DFT results

According to LDA, a (010) slab of ordered K₀.₆Na₀.₄Cl (No. 71) (12.1 Å film) has an IP of 6.52 eV.

At the PET-OMAD-S (machine-learned potential) level, a (110) slab of CsCl-type RuSi (No. 221) (4.1 Å film) shows an E_surf of 1.91 J m⁻².

At the PBE level, iron at the palladium position in AuPd (No. 166) (1 in 16) shows a near-Fermi-level density of states (DOS, window half-width ≈ 0.4 eV) of 0.683 states/eV per atom, a spin polarisation of the electronic states near the Fermi level of -15.06 %, a M_tot per cell of 4.069 μB and a maximum local spin moment of 3.323 μB.

According to SevenNet-0+D3(BJ) (machine-learned potential), a neutral H interstitial in In2GaN3 (P3m1) (36-atom cell, from the pure elements) has a formation energy E_f of 0.22 eV.

At the WC level, rock-salt SrTe (Fm-3m) shows a polycrystalline longitudinal elastic wave velocity v_l of 3.631 km/s, a v_t (polycrystal) of 2.099 km/s and a θ_D from elastic constants of 209.9 K.

At the optB88-vdW level, 2H-BaCoO3 (P63/mmc) shows a near-Fermi-level density of states (DOS, window half-width ≈ 0.4 eV) of 0.458 states/eV per atom, a spin polarisation of the electronic states near the Fermi level of -69.64 % and a maximum local spin moment of 0.778 μB. Experimentally, it has an ordered moment of 0.53 μB (hexagonal, chains of face-sharing CoO6 octahedra, for Co, neutron powder diffraction).

At the PBEsol level, a (110) slab of white tin (Sn) (8.2 Å film) shows an E_surf of 0.66 J m⁻². As measured, Sn (I41/amd) has a mean surface energy of 0.68 J/m² (solid at melting point).

At the PBE+D3 level, a (112̄0) slab of AlGaNAs (No. 160) (3.6 Å film) shows an IP of 5.65 eV.

At the PBE level, the (11-20) surface of CdSnTe2 (R-3m) (4.4 Å film) shows an IP of 4.93 eV.

According to PBE+D3(BJ), antimony at the zinc position in rock-salt ZnO (1 in 27) has an energy of substitution of 3.38 eV.

At the r2SCAN+rVV10 level, a two-dimensional crystal of C (No. 69) (3 layers) (remark: doubtful) shows an energy of cleavage of 0.44 J m⁻².

At the PBE level, a neutral vacant tin site (site 5 of 5) in Sn₂Na (No. 12) (24-atom cell) shows a near-Fermi-level density of states (DOS, window half-width ≈ 0.4 eV) of 0.292 states/eV per atom.

According to SevenNet-0 (machine-learned potential), NbTaLiNaO₆ (No. 146) has a bulk modulus B of 92 GPa.

According to PET-OMAD-S (machine-learned potential), In3Sn2 (C2/m) (remark: doubtful: it relaxed to a cell whose proportions differ from the given one's by over 8%; without LO-TO splitting) has a highest optical phonon frequency at Γ of 98 cm⁻¹.

According to MACE-MPA-0+D3(BJ) (machine-learned potential), a two-dimensional crystal of CdPbI₄ (No. 10) (2 layers) has an energy of cleavage of 0.21 J m⁻².

According to SevenNet-l3i5 (machine-learned potential), CdZnMgO₃ (No. 8) has a v_t (polycrystal) of 2.515 km/s and a θ_D from elastic constants of 352.0 K.

At the r2SCAN level, FeB₂ (No. 62) shows a mean atomic volume of 7.1 Å³/atom. In experiments on FeB2 (P6/mmm), the volume is 8.12 Å³/atom (diffraction).

According to HSE06, Ti₂Pb₄Sb₂O₁₃ (No. 44) has a calculated maximum bandgap in the neighbourhood of the Fermi energy of 2.301 eV and a calculated gap between the highest occupied and lowest unoccupied levels of 2.301 eV.

According to PBEsol, a (110) slab of beta-Co (7.4 Å film) has a near-Fermi-level density of states (DOS, window half-width ≈ 0.2 eV) of 1.069 states/eV per atom, a spin polarisation of the electronic states near the Fermi level of -74.05 % and a maximum local spin moment of 1.803 μB.

According to PBE, a (010) slab of Al₃PAs₂ (No. 9) (17.9 Å film) has a calculated direct gap E_g,dir of 1.376 eV.

At the PBE+D4 level, a neutral monovacancy in t-Se (27-atom cell, from the pure elements) shows a formation energy E_f of 1.45 eV.

At the PBE+D3 level, a (112̄0) slab of Al₂NP (No. 160) (10.3 Å film) shows an EA of 4.11 eV.

At the PBE level, lead at the sodium position in Na₂Cs₂PBr (No. 99) (12.5% Pb) shows a M_tot per cell of 1 μB and a maximum local spin moment of 0.104 μB.

According to PBE, ordered Ge₀.₃₇₅Sn₀.₃₇₅Si₀.₂₅ (No. 8) has an E_f of 0.16 eV/atom.

According to LDA, Sn substituting for Pb in Li6PtPb2 (P-62m) (1 in 6) (remark: doubtful) has a near-Fermi-level density of states (DOS, window half-width ≈ 0.4 eV) of 0.253 states/eV per atom.

According to PET-OMat-S (machine-learned potential), a (100) slab of CuAgAs₂S₂ (No. 31) (3.8 Å film) has an E_surf of 0.25 J m⁻².

At the PBEsol level, calcite-type FeCO₃ shows a mean atomic volume of 9.4 Å³/atom. As measured, it has a volume of 9.75 Å³/atom (diffraction).

According to PBEsol, a (112̄0) slab of L11 CuNi (6.2 Å film) has a near-Fermi-level density of states (DOS, window half-width ≈ 0.2 eV) of 1.233 states/eV per atom.

At the PBEsol level, a (010) slab of marcasite-type NiAs₂ (5.8 Å film) shows a near-Fermi-level density of states (DOS, window half-width ≈ 0.2 eV) of 0.796 states/eV per atom.

At the PET-OMat-S (machine-learned potential) level, NiCuSrAs₂ (No. 119) shows a c44 of 33.98 GPa.

At the r2SCANh level, Cd3Se2S (Cc) (remark: doubtful: it includes the strain energy of another functional's geometry) shows an alloy formation enthalpy from the F4̄3m parent compounds CdSe and CdS of 2.719 meV atom⁻¹.

According to PBE+D3(BJ), a two-dimensional crystal of Sn₃S₄Se₂ (No. 12) (1 layer) has an IP of 6.15 eV.